1. GaPtY$_{2}$ in P2$_{1}$/m, monoclinic: DFT-r2SCAN shear modulus 26.6 GPa, modulus of elasticity in tension 72.2 GPa, Poisson's ratio 0.36, calculated density 8.01 g/cm3, bulk modulus B 82.3 GPa, universal elastic anisotropy index 2.6
2. AuTe2F in Cm, #8: r2SCAN+rVV10 shear modulus 16.9 GPa, modulus of elasticity in tension 44.0 GPa, Poisson's ratio 0.30, calculated density 8.00 g/cm3, bulk modulus B 34.3 GPa, universal elastic anisotropy index 2.3
3. allabogdanite (Fe2P) in Pnma: DFT-r2SCAN shear modulus 105 GPa, modulus of elasticity in tension 271 GPa, Poisson's ratio 0.29, calculated density 7.12 g/cm3, bulk modulus B 209 GPa, universal elastic anisotropy index 0.09 [experiment: density 6.86 g/cm³ (allabogdanite); Fe2P (P-62m): bulk modulus 165 GPa (powder)]
4. Nb$_{2}$OF$_{8}$ in P2/c, monoclinic: r2SCAN+rVV10 shear modulus 7.1 GPa, modulus of elasticity in tension 18.6 GPa, Poisson's ratio 0.30, calculated density 3.77 g/cm3, bulk modulus B 13.7 GPa, universal elastic anisotropy index 2.6